| formula | symmetry | system | method | remark | volume [Å^3/atom] | measured |
|---|---|---|---|---|---|---|
| rock-salt MgS | No. 225 | uniaxially strained by -0.5% along [001] | GGA-PBEsol | - | 17.3 | unstrained MgS (Fm-3m): volume 17.61 Å³/atom (diffraction) |
| intermetallic Sn3Bi2 | No. 224 | uniaxially strained by +1.5% along [111] | MACE-MPA-0 (machine-learned potential) | - | 39.5 | - |
| gold silver telluride AuAgTe4 | No. 13 | uniaxially strained by -0.75% along [010] | PET-OMAD-S+D3(BJ) (machine-learned potential) | doubtful: it relaxed to a cell whose proportions differ from the given one's by over 8% | 24.3 | unstrained AuAgTe4 (P2/c): volume 27.81 Å³/atom (diffraction) |
| NbO2 | C2/m | - | GGA-PBE | - | 13.8 | NbO2 (I41/a): volume 11.59 Å³/atom (diffraction) |
| Bi1 In1 Sb2 Se6 | No. 160 | under an applied pressure of 2 GPa | PBE+D3(BJ) | - | 25.3 | - |
| ruthenium silicide RuSi | No. 225 | under an applied pressure of 4.5 GPa | MACE-MPA-0 (machine-learned potential) | - | 14.3 | - |
| MgZnAsF | P-6m2 | - | PET-MAD-S 1.6+D3(BJ) (machine-learned potential) | - | 18.3 | - |
| Cs5RbBr6 | P2/m | -2.4% uniaxial strain along [100] | GGA-PBE | - | 41.1 | - |
| hexagonal La2O3 | - | uniaxially strained by +1.5% along [1-100] | MACE-MPA-0 (machine-learned potential) | - | 16.6 | unstrained La2O3 (Ia-3): volume 18.62 Å³/atom (diffraction) |
| ScPb2NbO6 | Amm2 | - | PET-OMAD-S (machine-learned potential) | - | 13.7 | - |
| MnFe | Pm-3m | - | MACE-MPA-0 (machine-learned potential) | - | 11.1 | - |
| C1 Ge3 Si2 | No. 156 | -1.5% isotropic strain within the (0001) plane | MACE-MPA-0 (machine-learned potential) | - | 18.0 | - |
| hexagonal BaZrSe3 | No. 194 | - | r²SCAN | - | 29.0 | - |
| lutetium aluminum oxide LuAlO3 | No. 140 | - | SevenNet-0 (machine-learned potential) | - | 10.0 | - |
| barium bismuth niobium oxide Ba2BiNbO6 | No. 123 | under an applied pressure of 12 GPa | GGA-PBE | - | 14.8 | - |
| indium gallium aluminum phosphide InGaAlP3 | No. 156 | P3m1 ordering, 33% unlike pairs | MACE-MPA-0 (machine-learned potential) | - | 22.7 | - |